Simulation summary

With r2SCAN, we obtain for GaIn$_4$As$_4$P (R3m, No. 160) a cell volume per atom of 27 Å³/atom.

With r2SCAN, we obtain for Al5Ga3N8 (C222) (-0.75% uniaxial strain along [100]) a cell volume per atom of 9 Å³/atom.

Calculations on α-magnesium sesquicarbide (at a pressure of 12 GPa) with HSE06 yield a cell volume per atom of 11 Å³/atom.

Calculations on Mo2IrPt5 (Amm2) (+2% biaxial strain in the (001) plane) with r2SCAN yield a cell volume per atom of 16 Å³/atom.

When ZnTe (F-43m) is measured, the volume is 28.08 Å³/atom (diffraction). Calculations on zinc telluride (R3m, No. 160) with CHGNet 0.3.0 (machine-learned potential) yield a cell volume per atom of 30 Å³/atom.

With PBEsol, we obtain for Nb$_2$Ti (Cmcm, No. 63) ((100) biaxial strain, ε = +1%) a cell volume per atom of 17 Å³/atom.

Experiment gives unstrained Cu3N (Pm-3m) a volume of 13.87 Å³/atom (diffraction). With PET-OMAD-S+D3(BJ) (machine-learned potential), we obtain for Cu3N (Pm-3m) (-1.6% biaxial strain in the (110) plane) a cell volume per atom of 13 Å³/atom.

Calculations on Sn$_2$CdPbS$_4$ (I4/mmm, No. 139) with AM05 yield a cell volume per atom of 24 Å³/atom.

Calculations on SnHgCuAgTe$_4$ (I$\bar{4}$, No. 82) (ε_[100] = +3%, uniaxial) with SevenNet-0 (machine-learned potential) yield a cell volume per atom of 33 Å³/atom.

Calculations on Ga$_5$N$_2$As$_3$ (R3m, No. 160) with PET-OMat-S (machine-learned potential) yield a cell volume per atom of 19 Å³/atom.

Calculations on Cd2SeTe (P4/nmm) with rev-vdW-DF2 yield a cell volume per atom of 26 Å³/atom.

Calculations on Pt$_7$Mn (Cmmm, No. 65) with SevenNet-l3i5 (machine-learned potential) yield a cell volume per atom of 15 Å³/atom.

Calculations on Hf$_6$CN$_2$ (P$\bar{3}$1m, No. 162) ((10$\bar{1}$0) biaxial strain, ε = -1%) with SevenNet-0 (machine-learned potential) yield a cell volume per atom of 16 Å³/atom.

Calculations on TiRuBi2O8 (Amm2) with SevenNet-0 (machine-learned potential) yield a cell volume per atom of 14 Å³/atom.

Experiment gives unstrained ZnSiO3 (C2/c) a volume of 11.05 Å³/atom (diffraction). With r2SCAN, we obtain for zinc metasilicate (R32, No. 155) ((0001) biaxial strain, ε = -1%) a cell volume per atom of 9 Å³/atom.

Calculations on FeNi2Au (R-3m) (-0.75% biaxial strain in the (0001) plane) with r2SCAN yield a cell volume per atom of 13 Å³/atom.

Calculations on Ru$_5$MnSi$_4$ (P4/mmm, No. 123) with MS-B86bl (remark: not the ground state) yield a cell volume per atom of 13 Å³/atom.

Experimentally, unstrained Hg2U (P6/mmm) has a volume of 23.00 Å³/atom (diffraction). With PBEsol, we obtain for Hg$_2$U (P6/mmm, No. 191) ((0001) biaxial strain, ε = +2.4%) a cell volume per atom of 23 Å³/atom.

With r2SCAN, we obtain for HgZnSe$_2$ (P$\bar{4}$m2, No. 115) a cell volume per atom of 26 Å³/atom.

As measured, RuAl (Pm-3m) has a volume of 13.39 Å³/atom (diffraction). With PET-MAD-S 1.6 (machine-learned potential), we obtain for B2 ruthenium aluminide (Pm$\bar{3}$m, No. 221) a cell volume per atom of 13 Å³/atom.

With r2SCAN+D3(BJ), we obtain for RuN$_3$O$_3$Br (P6$_3$mc, No. 186) a cell volume per atom of 18 Å³/atom.

Calculations on Sc2AuAg (Pmma) with r2SCAN yield a cell volume per atom of 20 Å³/atom.

As measured, BiLi5O5 (Cm) has a volume of 10.52 Å³/atom (diffraction). With r2SCAN, we obtain for BiLi$_5$O$_5$ (C2/m, No. 12) a cell volume per atom of 10 Å³/atom.

With r2SCAN+SOC, we obtain for Zn2InBi2 (I4/mmm) a cell volume per atom of 27 Å³/atom.